Simulation summary

(11-20)-oriented ZnAlSbTe surface (space group R3m), film thickness 8.7 Å / HSE12 / calculated band-gap energy 2.2 eV
Ca3Mg2Al (space group P4/mmm), (110) surface, 10.8 Å film / DFT-HSE06 / calculated band-gap energy 0.0 eV
ZrNbSe4 (space group P2/m), sheet, 2 layers / HSE06+D3(BJ) / calculated band-gap energy 0.0 eV
LiSrAs (space group Pnma) / evGW@r2SCAN / calculated band-gap energy 2.0 eV
In2Ga2AlAs5 (space group I-4m2), (100) surface, 8.2 Å film / HSE12s+SOC / calculated band-gap energy 1.6 eV
La4CuPdSn8 (space group Cm) / BLYP / calculated band-gap energy 0.0 eV
(11-20)-oriented Ni3Ag3Sn2 surface (space group R-3m), film thickness 8.7 Å / r2SCAN+rVV10 / calculated band-gap energy 0.0 eV
(1 0 0)-oriented Zr2Sb surface (space group I4/mmm), film thickness 10.2 Å / DFT-HSE06 / calculated band-gap energy 0.0 eV
SrNbB4 (space group Cmmm) / DFT-r2SCAN / calculated band-gap energy 0.0 eV
Al2GaPAs2 (space group Imm2) / HSE06@PBE / calculated band-gap energy 2.1 eV
TaWGe2Si2 (space group P4/mmm), (110) surface, 11.6 Å film / DFT-r2SCAN / calculated band-gap energy 0.0 eV
NiAl5 (space group P4/mmm), (110) surface, 9.9 Å film / DFT-r2SCAN / calculated band-gap energy 0.0 eV
Zr3TiSe8 (space group R-3m) / OFR2 / calculated band-gap energy 0.2 eV
(0 1 0)-oriented Y3C surface (space group Immm), film thickness 9.9 Å / DFT-PBEsol / calculated band-gap energy 0.0 eV
Cs2SiH2F4 (space group C2/m) / optB88-vdW / calculated band-gap energy 5.9 eV
(10-10)-oriented β-triberyllium dinitride surface, film thickness 7.4 Å / DFT-HSE06 / calculated band-gap energy 3.9 eV [experimental value: Be3N2 (Ia-3): band gap = 3.8 eV (film, ellipsometry)]
(1 1 0)-oriented Hf4CuZn3 surface (space group P4/mmm), film thickness 4.6 Å / DFT-PBEsol / calculated band-gap energy 0.0 eV
Mg3ZnO4 (space group P4/nmm) / HISS / calculated band-gap energy 5.6 eV
PtAgCu2 (space group I4/mmm) / HSE03 / calculated band-gap energy 0.0 eV
YAu2In, slab model of the (110) surface, around 7 angstroms thick, outermost gold swapped out for silver / DFT-r2SCAN / calculated band-gap energy 0.0 eV
(11-20)-oriented Cd3ZnS4 surface (space group R3m), film thickness 6.0 Å / DFT-r2SCAN / calculated band-gap energy 2.3 eV
Si2GeSn (space group Ama2) / sX-LDA / calculated band-gap energy 0.0 eV
(11-20)-oriented CdZn2S3 surface (space group R3m), film thickness 5.8 Å / HISS / calculated band-gap energy 3.8 eV
(1 1 0)-oriented LaScAgGa surface (space group F-43m), film thickness 12.6 Å / HISS / calculated band-gap energy 0.0 eV